First-principles data

crystal  symmetry  case  method  calculated minimum vertical band gap [eV]  expt.
Zn3CdS4  No. 38  +1.6% equibiaxial strain in (001)  LAK  2.602  Cd0.25Zn0.75S (alloy, P63mc): band gap = 3.2 eV (film, optical absorption)